DFT results

triclinic AuSeH in P-1
functional: rVV10
remark: doubtful: it relaxed to a cell whose proportions differ from the given one's by over 8%
volume: 21.3 Å³/atom

YAl2 in P6/mmm, -1% biaxial strain in the (0001) plane
functional: r2SCAN meta-GGA
lattice constant a: 4.469 Å
lattice constant c: 3.618 Å
density: 3.791 g/cm³
mean distance to the nearest neighbour: 2.771 Å
shortest distance from Y to its first shell of neighbours: 3.151 Å
longest distance from Y to its first shell of neighbours: 3.618 Å
experiment: unstrained YAl2 (Fd-3m): density 3.933 g/cm³ (X-ray density)

orthorhombic niobium tungsten oxide NbWO4 in Cmmm
functional: OFR2
volume: 11.4 Å³/atom

monoclinic Sc3In3AlGaN8 in P2/m
functional: DFT (PBEsol)
volume: 11.2 Å³/atom

rhombohedral calcium palladium antimonide CaPd2Sb in R-3m
functional: HSE06 hybrid DFT
density of states within about 0.2 eV of the Fermi level: 0.390 states/eV per atom
mean Fermi velocity: 6.849 10⁵ m/s

tetragonal intermetallic WMoPt2 in P4/mmm
functional: r2SCAN+SOC
remark: doubtful: it includes the strain energy of another functional's geometry
formation energy: -0.20 eV/atom

trigonal intermetallic RbLi5Bi2 in P3m1
functional: B1WC
theoretical smallest direct gap: 0.525 eV

rhombohedral strontium germanide SrGe2 in R-3m
functional: optPBE-vdW
volume: 27.4 Å³/atom
experiment: SrGe2 (P-3m1): volume 25.11 Å³/atom (diffraction)

trigonal TiSTe in P-3m1, under biaxial strain of -4.5% in the (0001) plane
functional: r2SCAN meta-GGA
density of states within about 0.2 eV of the Fermi level: 0.468 states/eV per atom

monoclinic MgPb5SSe5 in P2/m, under biaxial strain of +4.5% in the (001) plane
functional: r2SCAN meta-GGA
lowest optical phonon at the zone centre (negative if imaginary): -46.55 cm⁻¹

tetragonal cesium cadmium phosphide CsCd4P3 in P4/mmm
functional: AK13
mean electron effective mass: 0.30 m_e

tetragonal barium gold zinc germanide BaAuZnGe2 in I4mm
functional: DFT (PBEsol)
resistivity times mean free path, ρλ (in the basal plane): 21.98 10⁻¹⁶ Ω m²
resistivity times mean free path, ρλ (along c): 20.29 10⁻¹⁶ Ω m²
Poisson's ratio (Hill average): 0.291
longitudinal speed of sound in a polycrystal: 3.721 km/s
transverse speed of sound in a polycrystal: 2.021 km/s
elastic Debye temperature: 240.3 K

Cu2CdSiSeSTe2 in P1
functional: HSE06 hybrid DFT
density: 5.382 g/cm³
mean distance to the nearest neighbour: 2.366 Å
lattice constant a: 5.877 Å
lattice constant b: 5.897 Å
lattice constant c: 6.925 Å
mean distance from S to its 4 nearest neighbours: 2.354 Å

hexagonal BN in P-6m2, -4.5% [1-100] uniaxial strain, lateral dimensions fixed
functional: rVV10
lowest optical phonon at the zone centre (negative if imaginary): 38.66 cm⁻¹

tetragonal In4GeS3 in I4/mmm
functional: HSE06 hybrid DFT
bulk modulus: 66 GPa

LaSeS in Cm
functional: DFT (PBEsol)
volume: 26.9 Å³/atom